Calculated properties

| Crystal | Space group | System | Theory | Remark | Result | measured |
|---|---|---|---|---|---|---|
| AlTiN | P3m1 | - | r²SCAN | - | volume 12 Å³ per atom | - |
| HfNi4As4 | No. 187 | - | r²SCAN+rVV10 | - | density 8.96 g/cm³; energy above competing phases 94 meV/atom; cohesive energy 4.72 eV/atom; states at Fermi level 0.48 per eV per atom | - |
| ZnNi3S4 | No. 160 | - | r²SCAN+rVV10 | - | density 5.18 g/cm³; energy above competing phases 162 meV/atom; cohesive energy 4.05 eV/atom; states at Fermi level 0.49 per eV per atom | - |
| ScHg2Sn | No. 63 | - | r²SCAN+rVV10 | - | shear modulus 19 GPa; Young's modulus 52 GPa | - |
| InAlTe2 | R3m | - | r²SCAN+rVV10 | - | density 4.96 g/cm³; energy above competing phases 21 meV/atom; cohesive energy 3.28 eV/atom | - |
| CsV2F6 | Imma | - | r²SCAN+U | - | largest atomic moment 2.02 μB; magnetisation 0.40 T; size of the spin polarisation at Fermi level 100 %; lead of parallel spins over the best other order 12 meV per magnetic atom | - |
| BiHg3SeS3Br | No. 186 | - | r²SCAN+rVV10 | - | formation energy -0.3 eV per atom | - |
| Zn3Sb2 | C2/m | no spin | r²SCAN+rVV10 | - | formation energy 0.0 eV per atom | Zn3Sb2 (phase not stated): formation enthalpy -30.5 kJ/mol (298 K) |
| Ag2Nb2S5 | No. 26 | - | r²SCAN+rVV10 | - | formation energy -0.9 eV per atom | - |
| CaAc2AgAs3 | No. 160 | - | r²SCAN+rVV10 | - | shear modulus 30 GPa; Young's modulus 77 GPa | - |
| Sr3NiO5 | C2/m | - | r²SCAN+U | the magnetic order is undecided | largest atomic moment 0.34 μB; magnetisation 0.00 T; lead of parallel spins over the best other order 0.0 meV per magnetic atom | - |
| Cd2Zn5Fe2S10 | No. 4 | - | HSE06 | - | calculated band gap 1.4 eV | - |
| Pt2WO5 | No. 1 | - | r²SCAN | - | density 10.08 g/cm³; energy above competing phases 111 meV/atom; cohesive energy 5.49 eV/atom; states at Fermi level 0.26 per eV per atom | - |
| Co2GaAl | No. 123 | - | r²SCAN | - | bulk modulus 184 GPa | - |
| CsRb3KBaMg8Ga8(NO)F48·2H2O | No. 1 | - | r²SCAN | - | calculated least direct gap 1.25 eV | - |
| Ge3WN6 | P3m1 | - | r²SCAN | - | magnetic moment 0.0 μB per atom | - |
| Hg2CdF6 | No. 64 | - | r²SCAN | - | volume 14 Å³ per atom | - |
| indium antimonide | No. 166 | - | r²SCAN+rVV10 | - | density 5.61 g/cm³; energy above competing phases 101 meV/atom; cohesive energy 2.82 eV/atom | InSb (F-43m): density 5.77 g/cm³ (300 K), cohesive energy 523 kJ/mol (enthalpy of atomization) |
| CuTi2N3 | No. 166 | spin-paired calculation | r²SCAN | - | density 5.16 g/cm³; cohesive energy 5.86 eV/atom | - |
| MnCrTa2N2 | No. 99 | - | PBEsol | - | bulk modulus 325 GPa | - |
| Li3MgMn4SiAs3 | No. 25 | - | r²SCAN | - | volume 17 Å³ per atom | - |
| MnOs | No. 221 | - | r²SCAN | - | calculated band gap 0.0 eV | - |
| Y7Mg2H10 | I4/mmm | - | r²SCAN | - | magnetic moment 0.0 μB per atom | - |
| InVO4 | P-1 | (11-1) surface | r²SCAN | - | surface energy 0.6 J/m² | - |
| SrRh5Ge3 | No. 62 | spin-paired calculation | r²SCAN | - | density 9.26 g/cm³; cohesive energy 5.18 eV/atom; states at Fermi level 0.394 per eV per atom | - |
| Ta3Cr2Be12C10 | P4/mmm | - | r²SCAN | - | formation energy -0.3 eV per atom | - |
| HgReCl6 | No. 5 | - | r²SCAN+rVV10 | - | largest atomic moment 1.75 μB; magnetisation 0.00 T; lead of parallel spins over the best other order -40 meV per magnetic atom | - |
| Ir4B | No. 11 | - | r²SCAN | - | formation energy -0.1 eV per atom | - |
| NaBeSb | P213 | - | r²SCAN | - | volume 24 Å³ per atom | NaBeSb (P63/mmc): volume 23.10 Å³/atom (diffraction) |
| MgZr2SnO6 | Pc | - | r²SCAN+rVV10 | - | formation energy -3.1 eV per atom | - |
| LiCdBi | Pnma | - | r²SCAN+rVV10 | - | volume 25 Å³ per atom | - |
| NaCu(SO4)F | No. 15 | - | r²SCAN | - | magnetic moment 0.0 μB per atom | - |